First-principles data

## (111) Cs2SnI6 double perovskite surface, 7.0-Å-thick slab
HSE06@PBE results
IP: 6.41 eV
experimental value: Cs2SnI6 (Fm-3m): ionisation energy = 5.94 eV (powder, 300 K, UPS)

## Sb2Te3 (R-3m), sheet, 1 layer
LDA results
IP: 4.97 eV

## In2TeS, sheet
RPBE results
remark: doubtful
IP: 5.70 eV

## (101) TlSe-type InTlTe2 surface, 8.1-Å-thick slab
optB88-vdW results
remark: doubtful: the cells may differ in a second way, such as a distortion that only some of them made, so their differences needn't come from the stated change
IP: 4.45 eV

## In6Te3Se2S, sheet
LAK results
remark: doubtful
IP: 5.85 eV

## (11-20) 2H-GaAs surface, 6.0-Å-thick slab
r2SCAN results
IP: 5.57 eV
experimental value: GaAs (F-43m): ionisation energy = 5.56 eV

## MgHgTe2 (R3m), (11-20) surface, 6.9 Å film
r2SCAN results
IP: 5.47 eV

## ZrGeO4, (001) film, about 10 Å thick
AM05 results
IP: 7.26 eV